[DFT (r2SCAN)] Sr2PtSi3 (space group Fmmm): volume = 23 Å³/atom
[DFT (PBE)] W4B2P3 (space group Pmm2): volume = 13 Å³/atom
[DFT (r2SCAN)] SmThN2 (space group R-3m): volume = 17 Å³/atom
[r2SCAN+U] Cs3CrF5 (space group P4/mbm): volume = 22 Å³/atom
[DFT (r2SCAN)] La3WO6(BO3) (space group P63): volume = 14 Å³/atom [lab value: volume 13.25 Å³/atom (diffraction)]
[DFT (r2SCAN)] RhSe2 (space group P-3m1): volume = 20 Å³/atom [lab value: RhSe2 (Pa-3): volume 17.84 Å³/atom (diffraction)]
[DFT (PBE)] LaCrGe3 (space group P6_3/mmc): volume = 19 Å³/atom [lab value: volume 19.20 Å³/atom (295 K, diffraction)]
[r2SCANh] Th2SbON (space group I-4m2): volume = 21 Å³/atom
[DFT (PBE)] Cs2TiWN4 (space group I-4): volume = 21 Å³/atom
[r2SCAN+rVV10] BaPb2(PF6)F5 (space group P-1): volume = 14 Å³/atom
[r2SCAN+U] NiSi(BO3)2 (space group R-3): volume = 8 Å³/atom
[r2SCAN+rVV10] TaI3Br2 (space group P-1): volume = 36 Å³/atom
[DFT (r2SCAN)] Ta3Fe2Si3 (space group Cmcm), no spin: volume = 14 Å³/atom
[r2SCAN+D4] Si2H6S (space group Pnn2): volume = 14 Å³/atom [lab value: Si2H6S (Pbcn): volume 14.48 Å³/atom (diffraction)]
[DFT (r2SCAN)] CaSeO3 (space group P21/c): volume = 14 Å³/atom
[DFT (r2SCAN)] Ca3WO6 (space group R-3): volume = 14 Å³/atom [lab value: Ca3WO6 (P21/c): volume 12.91 Å³/atom (diffraction)]